When the (001) surface of Be2Sn2As3P (C2) (ending in half a plane of P over Be, from the bulk band edges) is calculated with DFT-HSE06, the ionization potential is 5.06 eV.
When the (110) surface of CdSiN2 (Pna21) (ending in CdN over Cd, from the bulk band edges) is calculated with DFT-r2SCAN, the ionization potential is 5.02 eV.
When Mo vacancy in WMoSe4 (P-6m2) (in the growth that favours it most) is calculated with r2SCAN+rVV10 with HSE06 band edges, the formation energy with Fermi level at valence band top (charge +2) is 4.08 eV, the formation energy with Fermi level at valence band top (charge +1) is 3.61 eV, the formation energy with Fermi level at valence band top (charge 0) is 3.65 eV, the formation energy with Fermi level at valence band top (charge -1) is 4.06 eV, the formation energy with Fermi level at valence band top (charge -2) is 5.06 eV and the formation energy with Fermi level at valence band top (charge -3) is 6.52 eV.
We ran DFT-HSE06 on a complex of a vacant oxygen site and silicon on the scandium site in cubic Sc2O3 and found that its net spin moment (charge +3) is 0 μB, its net spin moment (charge +2) is 1 μB, its net spin moment (charge +1) is 0 μB, its net spin moment (charge -1) is 0 μB and its net spin moment (charge -3) is 0 μB.
When Na on Ta's site in NaTa3O8 (Ibam) (site 8j at 0.24 0.26 0) is calculated with r2SCAN with HSE06 band edges, the zero phonon line (electron capture at charge 0) is 2.46 eV, the relaxation energy (electron capture at charge 0) is 0.99 eV, the mean phonon energy (electron capture at charge 0) is 74 meV, the lower bound on the Huang Rhys factor (electron capture at charge 0) is 13.4, the classical barrier to nonradiative capture (electron capture at charge 0) is 0.56 eV and the emission peak if radiative (electron capture at charge 0) is 1.48 eV.
When the (001) surface of tetragonal Sc2PdCu (P4/mmm) (outermost layer Cu, subsurface Sc and, on the other side, outermost layer Sc, subsurface Pd) is calculated with DFT-r2SCAN, the mean surface energy is 1.73 J/m² and the mean tensile surface stress averaged over directions is 0.5 N/m.
When the (001) surface of tetragonal Hf2NiRuSb2 (I-42d) (outermost layer Ru (out of NiRu), subsurface Hf2Sb2, from the bulk band edges) is calculated with DFT-HSE06, the ionization potential is 4.18 eV.
We ran r2SCAN+rVV10 with HSE06 band edges on a tin antisite on the cadmium site in chalcopyrite CdSnAs2 (I-42d) (growth conditions most conducive to defect formation) (remark: further charges may be stable) and found that its formation energy with Fermi level in mid gap is -0.01 eV.
When the (20-1) surface of monoclinic Ni3Cu (C2/m) (outermost layer Ni, subsurface Ni and Ni) is calculated with DFT-r2SCAN, the work function is 4.63 eV.
We ran r2SCAN+rVV10 on trigonal Ca2N (P-3m1) and found that its volume is 23.8 Å³ per atom. Measurements on Ca2N (R-3m) find a volume of 24.02 Å³/atom (298 K, diffraction).
We ran r2SCAN with HSE06 band edges on erbium on the lithium site in hexagonal Li3P (2b site (0, 0, 0.25), under growth conditions most favorable to the defect) (remark: further charges may be stable) and found that its formation energy with Fermi level at valence band top (charge +2) is -1.02 eV, its formation energy with Fermi level at valence band top (charge +1) is 0.14 eV and its formation energy with Fermi level at valence band top (charge 0) is 1.41 eV.
We ran DFT-r2SCAN on the (11-1) surface of monoclinic CuZn3O(PO4)2 (C2/m) (outermost layer O, subsurface O (out of ZnO), Zn (out of ZnO) and P) and found that its empty surface states below conduction bottom is 0.24 eV and its tensile surface stress averaged over directions is 3.2 N/m.
When nitrogen on the oxygen site in monoclinic RbLaW2O8 (C2/m) (Wyck. 4i, x/a = 0.49, y/b = 0, z/c = 0.65) is calculated with DD-RSH-CAM (remark: further charges may be stable), the transition level above valence band (+3/+1) is 2.47 eV, the transition level below conduction band (+3/+1) is 4.23 eV, the transition level above valence band (+1/0) is 2.65 eV, the transition level below conduction band (+1/0) is 4.05 eV, the transition level above valence band (0/-1) is 3.35 eV and the transition level below conduction band (0/-1) is 3.35 eV.
When hole self-trapping in CaFe2O4-type SrIn2O4 is calculated with DFT-r2SCAN, the trapping energy is 0.47 eV, the level above valence band is 1.36 eV and the distortion energy is 0.89 eV.
When a neutral vacant oxygen site in orthorhombic Cu2SO4 (Fddd) (oxygen-rich environment) is calculated with r2SCAN+rVV10, the unrelaxed formation energy is 3.45 eV and the change of net moment is 0.0 μB.
When hole self-trapping in trigonal Mg2ZnO3 (P-3m1) is calculated with DFT-r2SCAN, the trapping energy is 0.51 eV, the level above valence band is 1.48 eV, the distortion energy is 0.97 eV and the hopping barrier is 0.12 eV.